Formula & Symmetry & System & Method & Result & expt. \\
\hline
IrLaGe₃ & I4mm & neutral lanthanum vacancy, 25-atom supercell & DFT-PBE & density of states within about 0.4 eV of the Fermi level 0.359 states/eV per atom & - \\
In2GaAl3P6 & Cm & - & DFT-HSE06 & computed band gap 2.1 eV & - \\
antimony trisulfide (Sb₂S₃) & R3̄m & two-dimensional (2D) nanosheet, 3 monolayers & PBE+D3(BJ) & mean distance to the nearest neighbour 2.705 Å; height between the outermost atoms 24.66 Å; mean spacing of the layers 9.087 Å & - \\
(001) HgAg₂Sr surface & Cmcm & 3.8 Å thin film & DFT-r2SCAN & work function 4.1 eV & - \\
WC-type tantalum carbide & P6̄m2 & - & PET-MAD-S 1.6 (machine-learned potential) & volume 12 Å³ per atom & TaC (Fm-3m): volume 11.04 Å³/atom (diffraction) \\
PtPdSi & F-43m & (110) surface, 4.1 Å film & PET-OMat-S (machine-learned potential) & surface energy 1.3 J/m² & - \\
(100) Zr₄CAs₄ surface & I4/mmm & 7.0 Å thin film & DFT-PBEsol & surface energy 0.8 J/m² & - \\
(0001) Al₃In surface & P6₃/mmc & 5.1 Å thin film & AM05 & work function 4.0 eV & - \\